tetragonal yttrium oxide iodide (YOI) (P4/nmm), two-dimensional crystal, 2 layers by HSE06@PBE => calculated band gap 4.63 eV
cubic SnSi₃Ge₄ (P4̄3m) by GFN1-xTB (tight binding) => transverse speed of sound in a polycrystal 2.736 km/s, elastic Debye temperature 315.6 K
monoclinic PtSn₂VS₈ (P2) by PBE+D3(BJ) => spin polarisation near the Fermi level 64.58 %, largest spin moment on one atom 1.143 μB
tetragonal Cu₂LiP₂ (I4/mmm) by vdW-DF-C09 => density of states within about 0.4 eV of the Fermi level 0.196 states/eV per atom
rhombohedral Sn₃Ge₄Si₃ (R3m), Ge_Sn× (next to 1 Ge and 3 Si), 30-atom cell, from the pure elements by r2SCAN (remark: doubtful: it includes the strain energy of another functional's geometry) => formation energy -0.24 eV
rhombohedral IrSeTe (R3), V_Se× (site 2 of 2), 24-atom cell, from the pure elements by PET-OMat-S (machine-learned potential) => formation energy 1.27 eV
CdZn2O3 (P63mc), neutral O vacancy (next to 1 Cd and 3 Zn), 36-atom cell by PBEsol => calculated widest gap near the Fermi level 0.487 eV, calculated gap between filled and empty levels 0.487 eV
bcc molybdenum, (110)-oriented surface, 13.4 Å film by PBE => work function 4.52 eV [lab value: work function = 4.95 eV ((110) face)]